According to r2SCAN meta-GGA, Mn3Ni2O7 (space group Cmcm) has a largest local spin magnetic moment μ_spin of 3.850 μB.

At the PBE+U level, orthorhombic Cr₂Sb₂Ga₂O₉ (space group Pbam) shows a largest local spin magnetic moment μ_spin of 2.900 μB.

At the PBE+U level, BaMnO3 (space group R3m) shows a largest local spin magnetic moment μ_spin of 3.060 μB. As measured, BaMnO3 (P63/mmc) has an ordered moment of 1.31 μB (for Mn, 1.7 K, neutron powder diffraction).

At the vdW-DF2 level, VW2NbS8 (space group P3m1) (+0.75% biaxial strain in the (0001) plane) shows a largest local spin magnetic moment μ_spin of 0.859 μB.

At the HSEsol level, Cs2AuMnCl6 (space group P-3m1) shows a largest local spin magnetic moment μ_spin of 4.480 μB.

According to r2SCAN meta-GGA, K3V8O17 (space group Cm) has a largest local spin magnetic moment μ_spin of 1.700 μB.

At the PBE+U level, β-HCrO₂ (space group Pmn2₁) (remark: not the ground state) shows a largest local spin magnetic moment μ_spin of 2.906 μB.

According to r²SCAN+rVV10, MnZrO3 (space group R-3) has a largest local spin magnetic moment μ_spin of 4.517 μB.